First-principles data

Crystal & Space group & Case & experiment & Theory & Volume [Å³/atom] \\
\hline
KBiSe₂ & #160 & - & KBiSe2 (R-3m): volume = 30.22 Å³/atom (298 K, diffraction) & DFT (r2SCAN) & 30.8 \\
SrPdF₆ & #225 & +1% (001) biaxial strain & - & DFT-PBEsol & 20.0 \\
Rh2Co3Ni & C2/m & -1% uniaxial strain along [001] & - & DFT (r2SCAN) & 12.0 \\
InBNP & R3m & at 5 GPa & - & PET-OMAD-S (machine-learned potential) & 13.3 \\
Al₂AsSb & #115 & -1.5% [110] uniaxial strain & - & DFT (r2SCAN) & 25.9 \\
Hf₂W & #12 & - & - & hybrid DFT (HSE06) & 20.1 \\
W₂V₂Ge₃Si₅ & #99 & - & - & DFT (r2SCAN) & 13.6 \\
cubic Laves phase ZrCo₂ & - & +0.8% [001] uniaxial strain & unstrained ZrCo2 (Fd-3m): volume = 13.89 Å³/atom (diffraction) & MS2 & 13.2 \\
LiGaS₂ & #122 & - & LiGaS2 (Pna21): volume = 19.90 Å³/atom (diffraction) & DFT (LDA) & 19.3 \\
CdGa₂S₃Se & #1 & - & - & r2SCAN+rVV10 & 23.1 \\
LaCuZnGa₂ & #119 & - & - & DFT (LDA) & 17.9 \\
BaTa₂O₆ & #162 & - & - & DFT-PBEsol & 15.4 \\